DFT results

| Crystal | Symmetry | Case | Theory | Remark | Result | measured |
|---|---|---|---|---|---|---|
| MgCdZn2Te4 | I-42m | (103) surface | r²SCAN | - | γ_surf 0.43 J m-2 | - |
| chalcopyrite LiInSe₂ | - | (110) slab | RPBE | on (110), C next to Se, O to In and Li | ΔE‡(CO₂* dissociation, RPBE) 2.31 eV; dissociative adsorption barrier of gas-phase CO₂ (RPBE) 2.154 eV; dissociative chemisorption energy of CO₂ with fragments on neighbouring sites at the RPBE level 1.89 eV; ETS for CO₂ dissociation in RPBE 2.15 eV | - |
| Fe15CoP64 | C2 | - | r²SCAN | the magnetic order is undecided | max. atomic moment 0.42 Bohr magnetons; spontaneous magnetization 0.00 T; energy gain of the FM state over the most stable alternative spin configuration -1 meV per magnetic atom | - |
| SrCoGa₄ | Pmma | compare: mixture | PBEsol | - | volume V from the PBE functional revised for solids (PBEsol) 17.91 Å³/atom; PBEsol formation enthalpy ΔHf at 0 K -0.410 eV/atom | - |
| HgAu2GeTe2Se2 | C2 | - | r2SCAN+rVV10 | - | compression modulus 35 GPa | - |
| Nb₂FeB₂ | P4/mbm | (110) slab | r²SCAN | - | γ_surf 3.35 J m-2 | - |
| C14 ZrAl2 | P63/mmc | (11-20) surface | r²SCAN | - | vacuum work function 4.28 eV | - |
| kesterite-type Cu₂ZnSnS₄ | - | - | an optimally tuned hybrid (PBE-based) | - | tuned fraction of short-range exact exchange 24.0 %; spread of the Wannier function used for tuning 3.74 Å² | - |
| Li₃TaO₄ | P2/c | - | r²SCAN | - | cell volume per atom 9.3 Å³/atom | Li3TaO4 (C2/c): volume 9.43 Å³/atom (293 K, diffraction) |
| La₇YAg₈O₁₆ | P1̄ | - | r2SCANh | - | computed electronic band gap 3.98 eV | - |
| Rb₂SnO₂ | P1̄ | (010) slab | r2SCAN+rVV10 | - | γ_surf 0.36 J m-2 | - |
| NbCoSn | F-43m | - | the study of doping limits (r2SCAN, against HSE06's band edges) | - | n-type doping limit (E_CBM − EF) -0.37 eV; E_pin(p-type) − E_VBM 0.19 eV | - |
| Hf₂CuGe₂ | C2/m | - | r²SCAN | - | heat of formation -0.59 eV/atom | - |
| Na₃CrF₆ | P2₁/c | - | r2SCAN+rVV10 | - | compression modulus 58 GPa | - |
| ScGe₂ | Cmcm | (150) slab | r2SCAN+rVV10 | - | vacuum work function 4.33 eV | - |
| TbMgGa₃ | Cmcm | - | r²SCAN | - | compression modulus 70 GPa | - |
| BaNd₂Sc₂O₇ | P4₂/mnm | - | G0W0 from r2SCAN | 4f levels left out | bandgap calculated with G0W0 5.94 eV | - |
| BaAg₆F₁₂ | R3̄m | - | HSE06 | - | computed direct band gap 0.55 eV; bandgap calculated with spin–orbit coupling (SOC) 0.24 eV | - |
| AgMgGaSe₃ | Cm | - | HSE06 | - | computed direct band gap 1.36 eV; bandgap calculated with spin–orbit coupling (SOC) 1.29 eV | - |
| Ba₂SrTi₂O₇ | I4/mmm | - | r²SCAN | - | total magnetic moment per atom 0.00 Bohr magnetons per atom | - |
| LaMg₁₀Pd₂ | Fmmm | neutral palladium vacancy defect, Pd-rich | r²SCAN | - | formation enthalpy 2.53 eV | - |
| Sr₃Ti₆SnO₁₆ | P1 | without spin polarization | HSE06 | - | heat of formation -3.06 eV/atom | - |
| SrSi₄O₉ | P6̄c2 | - | r²SCAN | - | heat of formation -3.07 eV/atom | - |
| ZrPdSb | Pnma | - | HSE06 | - | computed electronic band gap 0.00 eV | - |
| TlVO₃ | Pbcm | - | HSE06 | - | computed electronic band gap 4.03 eV | - |
| Ta₅W₄ | I4/mmm | - | r²SCAN | - | elongation ratio of the Wulff shape 1.01; flatness of the minimum-surface-energy crystal shape 1; proportion of the equilibrium particle surface occupied by the dominant facet type 44 %; average surface energy of the equilibrium crystal shape 3.07 J m-2; energy of formation of a 5 nm nanocrystal 0.322 eV/atom; Wulff crystal sphericity 0.95 | - |
| YHfN₂ | R3̄m | - | PBEsol | - | mass per unit volume 9.72 g cm⁻³; energy relative to competing phases -19 meV/atom; density of states at the Fermi level 0.22 per eV per atom | - |
| defect chalcopyrite HgIn₂Te₄ | - | - | evGW0 from r2SCAN | - | minimum direct band gap (evGW0) 1.52 eV | band gap 0.86 eV (defect chalcopyrite (uncertain), 298 K) |
| W₅₄F | P4̄m2 | without spin polarization | r²SCAN | - | mass per unit volume 18.98 g cm⁻³; cohesion energy 7.79 eV/atom; density of states at the Fermi level 0.41 per eV per atom | - |
| α-LiAlO₂ | - | - | r²SCAN | - | shear modulus μ 115 GPa; Young's modulus (Y) 278 GPa | - |
| SrCdGa₃ | I4̄m2 | - | r²SCAN | - | mass per unit volume 6.15 g cm⁻³; energy relative to competing phases 13 meV/atom; cohesion energy 2.71 eV/atom; density of states at the Fermi level 0.23 per eV per atom | - |
| ThFe₂SiC | Cmcm | (112) slab, without spin polarization | PBEsol | - | vacuum work function 3.77 eV | - |